When LaB<sub>6</sub> (Pm-3m) (at a pressure of 2.5 GPa) is calculated with WC, the DOS within ~0.2 eV of E<sub>F</sub> is 0.128 states/eV per atom.

We ran GGA-PBE on Zn<sub>2</sub>MgS<sub>2</sub>Te (P3m1) and found that its harmonic mean of the directional hole effective masses is 0.274 m_e.

As measured, unstrained TiSi2 (Fddd) has a resistivity of 15 μΩ cm (bulk). We ran GGA-PBEsol on C54 TiSi<sub>2</sub> (Fddd) (under uniaxial strain of +1.5% in the [010] direction, other dimensions fixed) and found that its ρ(300 K) is 12 μΩ-cm.

In the lab, unstrained ZnS (F-43m) shows a volume of 19.84 Å³/atom (diffraction). When cubic ZnS ((001)-plane biaxial strain: +2.4%) is calculated with r2SCAN+D3(BJ), the atomic volume is 20 Å³/atom.

When δ′-Ti<sub>2</sub>N is calculated with GGA-PBE, the DOS within ~0.2 eV of E<sub>F</sub> is 0.422 states/eV per atom.

In the lab, Cs2GeCl6 (Fm-3m) shows a volume of 29.56 Å³/atom (diffraction). We ran r²SCAN on Cs<sub>2</sub>GeCl<sub>6</sub> (Fm-3m) and found that its atomic volume is 31 Å³/atom.

When AlB2P3 (Imm2) is calculated with GGA-PBEsol, the bulk elastic modulus is 131 GPa.

Measurements on Ca (Fm-3m) at ambient pressure find a = 5.58 Å. Measurements on Ca (α fcc, Fm-3m) at ambient pressure find a density of 1550 kg/m³ (298 K). When fcc Ca (Fm-3m) (at a pressure of 2 GPa) is calculated with GGA-PBEsol, the length of lattice vector a is 5.282 Å, the theoretical density is 1.806 g/cm3, the avg. NN distance r<sub>NN</sub> is 3.735 Å, the smallest first-neighbour distance of calcium is 3.735 Å, the longest Ca bond length in the first coordination shell is 3.735 Å and the volumetric strain is -9.167 %.

We ran GGA-PBEsol on TiRhCuAl (P4mm) and found that its bulk elastic modulus is 169 GPa.

When TiH<sub>2</sub> (I4/mmm) (constrained to the HfH<sub>2</sub> lattice) is calculated with GGA-PBEsol, the DOS within ~0.2 eV of E<sub>F</sub> is 0.337 states/eV per atom, the mean Fermi velocity ⟨v<sub>F</sub>⟩ is 2.677 10⁵ m/s, the Voigt–Reuss–Hill shear modulus is 38.07 GPa, the polycrystalline Young's modulus (Hill) is 95.08 GPa, the elastic stiffness coefficient c<sub>11</sub> is 140.2 GPa and the elastic stiffness coefficient c<sub>12</sub> is 30.52 GPa.

When ordered Ga<sub>0.5</sub>Al<sub>0.5</sub>Sb (P-4m2) ((001)-plane biaxial strain: +1.2%) is calculated with GGA-PBEsol, the harmonic mean of the directional hole effective masses is 0.079 m_e, the Voigt–Reuss–Hill shear modulus is 29.91 GPa, the polycrystalline Young's modulus (Hill) is 74.88 GPa, the elastic stiffness coefficient c<sub>11</sub> is 94.22 GPa and the elastic stiffness coefficient c<sub>12</sub> is 20.04 GPa.

We ran PET-MAD-S 1.6 (machine-learned potential) on NbSiC<sub>2</sub> (P3m1) and found that its Voigt–Reuss–Hill shear modulus is 102.2 GPa, its polycrystalline Young's modulus (Hill) is 261.6 GPa, its elastic stiffness coefficient c<sub>11</sub> is 349.5 GPa, its elastic stiffness coefficient c<sub>12</sub> is 90.19 GPa, its elastic stiffness coefficient c<sub>13</sub> is 126.3 GPa and its elastic stiffness coefficient c<sub>33</sub> is 409.5 GPa.

In experiments on RuAs2 (Pnnm), the volume is 16.61 Å³/atom (diffraction). When marcasite-type RuAs<sub>2</sub> is calculated with GGA-PBEsol, the atomic volume is 17 Å³/atom.

We ran SevenNet-0 (machine-learned potential) on CaMgO<sub>2</sub> (R-3m) and found that its formation energy per atom is -2.8 eV/atom.

We ran GGA-PBEsol on AlInO<sub>3</sub> (R3m) ((0001)-plane biaxial strain: -1%) and found that its energy difference ΔE with respect to the unstrained lattice is 2.708 meV atom⁻¹ and its average in-plane normal stress (+ tensile, − compressive) is -3.710 GPa.

Experiment gives CdS (P63mc) a C33 of 94.8 GPa (wurtzite), a C44 of 15 GPa, a Poisson's ratio of 0.38 (hexagonal, 293 K, polycrystal average from single-crystal data), a longitudinal speed of sound of 4.5 km/s (single crystal, 300 K, piezoelectrically active mode), a transverse speed of sound of 1.79 km/s and a Debye temperature of 215 K (from elastic constants, low-temperature limit, T = 0). We ran GGA-PBEsol on wurtzite CdS (P63mc) and found that its elastic stiffness coefficient c<sub>33</sub> is 95.74 GPa, its elastic stiffness coefficient c<sub>44</sub> is 15.00 GPa, its Poisson's ratio (Hill) is 0.372, its longitudinal wave speed c<sub>L</sub> in a polycrystal is 4.187 km/s, its polycrystalline transverse sound velocity is 1.893 km/s and its θ<sub>D</sub>^el is 217.8 K.